As3O4I (P2/c) by r2SCAN meta-GGA => calculated least direct gap 2.21 eV
La2CdSe4 (No. 13) by r2SCAN+rVV10 => volume 31.5 Å³/atom
Er3Pt2(112) slab (No. 140) by r2SCAN meta-GGA => work function 3.18 eV
Ca3Co2Al4Si7 (P-3m1), (11-20) surface, no spin by r2SCAN meta-GGA => surface energy 1.11 J/m2
Al3WN5 (No. 1) by r2SCAN meta-GGA => formation energy -1.02 eV/atom
CsLa4Sb2 (No. 123) by DFT (PBE) => volume 40.9 Å³/atom
Sc3CoC4 (No. 71) by r2SCAN meta-GGA => volume 11.0 Å³/atom; vs experiment: volume = 11.11 Å³/atom (293 K, diffraction)
CsNaRu3As3 (No. 99) by r2SCAN+rVV10 => volume 22.2 Å³/atom
GaAs with a thickness of 1.1 µm and a doping concentration of 1 × 10¹⁵ cm⁻³ by VASP (mBJ) (remark: an upper limit) => log10 of the tunnelling current at breakdown -20 A/cm²
Sr2Ir3Ge(0001) slab (No. 166) by r2SCAN meta-GGA => work function 1.96 eV
Rh3TlB2 (R3m) by r2SCAN+rVV10 => net magnetic moment 0.00 μB/atom
Si: silicon with 2 C, 1 N and 1 H added, and 1 Si removed, structure 9d872d by our DFT code (PBEsol) => energy from the start -0.27 eV
calcite-type indium orthoborate by r2SCAN+rVV10 => density 5.54 g/cm³, energy above competing phases -93 meV/atom, cohesive energy 5.84 eV/atom
NaLiCaI4 (No. 10) by r2SCAN+U ΔSCF estimate, scaled to measurement (by force constants at a structure that a learned potential relaxed and DFT didn't) => estimated energy of Eu²⁺'s 5d-4f emission 2.69 eV
CrB-type ThPt(010) slab by r2SCAN meta-GGA (remark: on (010), nearest to Pt and Th) => energy of CH4's fragments side by side in r2SCAN -0.13 eV
cubic Pb2MgTeO6 by r2SCAN with spin-orbit coupling => spin splitting at the valence edge in r2SCAN 0.000 meV, Rashba coefficient of the valence edge in r2SCAN 0.00 eV Å, spin splitting at the conduction edge in r2SCAN 0.000 meV, Rashba coefficient of the conduction edge in r2SCAN 0.00 eV Å, valley splitting of the valence edge in r2SCAN 0.000 meV
Er2NiSn6(010) slab (No. 65) by learned potential, on a structure that it relaxed and DFT didn't => adsorption energy of H by a learned potential, which relaxed the structure -0.30 eV, adsorption energy of CH3 by a learned potential, which relaxed the structure 0.33 eV, adsorption energy of H less that of CH3 by a learned potential, which relaxed the structure -0.63 eV
BaBr2·2H2O (No. 15) by r2SCAN meta-GGA => formation energy -1.57 eV/atom; vs experiment: formation enthalpy = -1366 kJ/mol for BaH4(BrO)2, or -1.573 eV/atom (table of standard values taken from Lange's Handbook)
Sc2O2S (scandium oxysulfide) (No. 194) by HSE06 hybrid DFT => calculated least direct gap 3.78 eV
SnS, doped with 10^18.82 cm⁻³ Li, grown at 350 °C with anion share 1 by our DFT code (r2SCAN) (remark: an upper limit) => log10 of the compensating charge per cm³ 12
Ba2NiSi3(11-20) slab (No. 189), another cut, no spin by r2SCAN meta-GGA => surface energy 0.71 J/m2
Li2Ce4N4S3 (R-3m) by r2SCAN+rVV10 => volume 17.0 Å³/atom
Cs2Cd2O3(001) slab (No. 12) by r2SCAN+rVV10 => surface energy 0.30 J/m2
Rh3Si2Te4 (No. 61) by r2SCAN+rVV10 => formation energy -0.40 eV/atom
C–Si complex in AlN by VASP (PBE+U) => level above the valence edge 0.9081 eV, log10 of the hole capture coefficient -7.89 cm³/s, luminescence energy 4.11 eV, radiative electron capture coefficient 3.79 10⁻¹³ cm³/s
CsLiWO4 (caesium lithium tungstate) (No. 82) by HSE06 hybrid DFT => calculated band gap 6.26 eV
Au3P2 (No. 166), compare: mixture by LDA against the same mixture => energy in LDA above the mixture of its competing phases -29 meV per atom
Cd2GeI6 (No. 166) by DD-r2SCANH with spin-orbit coupling => calculated band gap 3.04 eV
antiperovskite Mg3AsN (No. 221) by r2SCAN meta-GGA => net magnetic moment 0.00 μB/atom
Sc3Ni4Sn3 (P3m1) by r2SCAN meta-GGA => largest atomic moment 0.55 μB, magnetisation 0.00 T, size of the spin polarisation at Fermi level 0.0 %, lead of parallel spins over the best other order -1 meV per magnetic atom
CsK3S4 (No. 164) by r2SCAN+rVV10 => net magnetic moment 0.00 μB/atom
ZnTe grown at 700 °C (anion share 0.3) with P at a doping level of 10^17.9 cm⁻³ by HSE (33% exact exchange) with Kumagai-Oba correction => acceptor level 0.0447 eV